Simulation summary

With r2SCAN, we obtain for tetragonal NbMn2Co4Sb4 [P4/mmm] a net spin moment of 1.04 μB per atom.

With r2SCAN, we obtain for ceria (CeO2) [Fm-3m] a modulus of rigidity of 78 GPa and a modulus of elasticity of 206 GPa. In the lab, it shows a shear modulus of 82.7 GPa (cubic fluorite, ceramic, ultrasonic shear sound speed and XRD density) and a Young's modulus of 249 GPa (fluorite, polycrystal, 298 K).

With band alignment (HSE06, as a correction to r2SCAN), we obtain for the (100) surface plane of triclinic Nd2Si2O7 [P-1] (against: SiC) (remark: about 0.3 eV less on a face of like energy; 4f levels left out) a CBO with respect to cubic SiC (HSE06) of 2.55 eV.

With r2SCAN, we obtain for ZnAlAsTe [P-421m] a net spin moment of 0.00 μB per atom.

With r2SCAN+D4, we obtain for trigonal SbTe2 [P-3m1] an exfoliation energy of 20.6 meV/Å² and a non-dispersion part of the exfoliation energy of 6.5 meV/Å².

Calculations on trigonal Ge(SeO4)2 [P-3] with r2SCAN+rVV10 yield a computed E_gap of 2.89 eV.

Calculations on the (201) surface plane of orthorhombic BeIn2O4 [Pnma] with r2SCAN yield a surface energy of 1.47 J/m2.

Calculations on trigonal KSc29Zr6As28Te14 [P-3] with r2SCAN yield a bulk modulus B of 24 GPa.